Simulation summary

When LaBi (lanthanum bismuthide) (Fm-3m, no. 225) is calculated with PBE, the volume is 37.0 Å³ per atom.

We ran PET-MAD-S 1.6+D3(BJ) (machine-learned potential) on BaTiO3 (Amm2) (-1.6% biaxial strain in the (001) plane) and found that its volume is 12.5 Å³ per atom. Experimentally, unstrained BaTiO3 (Amm2) has a volume of 12.87 Å³/atom (diffraction).

When hexagonal WSi2 (P6222) (+2% biaxial strain in the (11-20) plane) is calculated with r2SCAN, the volume is 13.8 Å³ per atom. Measurements on unstrained WSi2 (I4/mmm) find a volume of 13.48 Å³/atom (diffraction).

We ran PBEsol on molybdenum ruthenium nitride (MoRuN₂) (P3m1, no. 156) (at 5 gigapascals) and found that its volume is 9.8 Å³ per atom.

We ran PET-OMat-S (machine-learned potential) on Pt3NiGe2Si2 (Pm) and found that its volume is 15.4 Å³ per atom.

When SnO₂ (tin dioxide) (P6₃/mmc, no. 194) is calculated with PET-OMat-S (machine-learned potential), the volume is 29.4 Å³ per atom. As measured, SnO2 (P42/mnm) has a volume of 11.92 Å³/atom (diffraction).

When PTaO₄ (Cmmm, no. 65) (+3% [010] uniaxial strain) is calculated with PBEsol, the volume is 9.7 Å³ per atom.

When silver cobalt tin oxide (Ag₂CoSnO₄) (C2/m, no. 12) (antiferromagnetic order between adjacent (010) planes) is calculated with PBE, the volume is 13.9 Å³ per atom.

When L12 MnNi3 (Pm-3m) is calculated with r2SCAN, the volume is 11.2 Å³ per atom. Measurements on it find a volume of 11.60 Å³/atom (diffraction).

When hafnium titanium tantalum silicide (Hf₄TiTa₅Si₆) (P3, no. 143) is calculated with PET-OMAD-S (machine-learned potential), the volume is 16.5 Å³ per atom.

When Ti₂Ga intermetallic (P6₃/mmc, no. 194) (-1% [11-20] uniaxial strain) is calculated with PBEsol, the volume is 15.6 Å³ per atom. Measurements on unstrained Ti2Ga (P63/mmc) find a volume of 16.15 Å³/atom (diffraction).

We ran PBE on AuGaSe2 (P3m1) and found that its volume is 26.7 Å³ per atom.

We ran PET-OMAD-S (machine-learned potential) on HfZrCN (R3m, no. 160) (ε_biax = -0.75% in the (0001) plane) and found that its volume is 11.9 Å³ per atom.

When Zr3SnS8 (Imm2) is calculated with rev-vdW-DF2, the volume is 22.3 Å³ per atom.

We ran r2SCAN on ordered PdSn₀.₅Ge₀.₅ (Pmn2₁, no. 31) (-3% [100] uniaxial strain) and found that its volume is 17.7 Å³ per atom.

When cadmium cobalt oxide (CdCoO₂) (P-4m2, no. 115) is calculated with MACE-MPA-0 (machine-learned potential), the volume is 14.4 Å³ per atom.

We ran PBEsol on CuAl₃ intermetallic (P6₃/mmc, no. 194) and found that its volume is 14.8 Å³ per atom.

We ran PET-OMat-S (machine-learned potential) on Cu₂PbNP (P4/mmm, no. 123) (at 2 gigapascals) and found that its volume is 16.0 Å³ per atom.

We ran PET-OMat-S (machine-learned potential) on HfZr3N4 (P-6m2) and found that its volume is 12.0 Å³ per atom.

We ran PET-MAD-S 1.6 (machine-learned potential) on ordered Ga₀.₅Al₀.₅N (P3m1, no. 156) and found that its volume is 10.9 Å³ per atom.

When titanium molybdenum nitride (TiMoN₂) (P6₃/mmc, no. 194) is calculated with MACE-MPA-0 (machine-learned potential), the volume is 9.9 Å³ per atom.

We ran PBEsol on ordered Sn₀.₅Si₀.₅Ge₄C (Cm, no. 8) and found that its volume is 19.5 Å³ per atom.

We ran PBE+D3(BJ) on ordered WS₀.₂₅Se₁.₇₅ (P3m1, no. 156) and found that its volume is 19.5 Å³ per atom.

We ran PET-OMat-S (machine-learned potential) on SrGaNO₂ (P4/mmm, no. 123) and found that its volume is 12.9 Å³ per atom.